Compound & Symmetry & System & Functional & Remark & Result & experiment \\
\hline
WTe2 & - & 2D sheet, parallel-stacked bilayer, Te on top of W & HSE06 & doubtful: the step to a band edge, which was taken from another method's bands, may not hold here & calculated min. direct gap 1.560 eV & - \\
Zn3SSe2 & No. 119 & - & WC & - & calculated band gap 1.3 eV & - \\
GaAlIn2PAs3 & No. 160 & superlattice, 2/2 stacking & PET-MAD-S 1.6 (machine-learned potential) & - & volume per atom 25 Å^3/atom & - \\
HgCd3SeSTe2 & No. 156 & superlattice, 1/1 stacking & PET-MAD-S 1.6 (machine-learned potential) & - & formation enthalpy -0.5 eV/atom & - \\
SnFeTi & No. 216 & - & LDA & - & density of states N(E) averaged over approximately E_F ± 0.4 eV 1.463 states/eV per atom; spin polarization P close to the Fermi level -20.72 %; highest spin magnetic moment among all atomic sites 1.127 Bohr magnetons & - \\
SnS2 & - & 2D sheet & HSE06@PBE & - & electron affinity χ 4.9 eV & - \\
AgAlTe2 & P3m1 & - & PET-MAD-S 1.6 (machine-learned potential) & - & volume per atom 31 Å^3/atom & AgAlTe2 (I-42d): volume = 29.31 Å³/atom (diffraction) \\
NbSTe & No. 160 & - & PBE+D3(BJ) & - & crystal density 6.446 g cm⁻³; mean distance to the closest neighbouring atom 2.572 Å; unit-cell parameter a 3.463 Å; cell parameter along the c axis 18.79 Å; average nearest-neighbor distance around Te (CN = 3) 2.804 Å & - \\